Computed values

With revTPSS, we obtain for B2 TiNi a magnetic moment of 0.00 μB per atom.
Calculations on tetragonal neodymium aluminum germanide NdAlGe (I4$_1$md, No. 109) with BLYP yield a lattice parameter a of 4.371 Å and a unit-cell edge length c of 14.820 Å. Experiment gives it a = 4.231, c = 14.636 Å (tetragonal LaPtSi type, 173 K, single crystal x-ray diffraction).
Calculations on Cs2ZnGe3Te8 (P212121) with GGA-PBE yield a formation energy of -0.41 eV/atom.
Calculations on rock-salt LaP (on the r2SCAN+rVV10 structure) with HISS yield a computed VBM–CBM gap of 0.31 eV.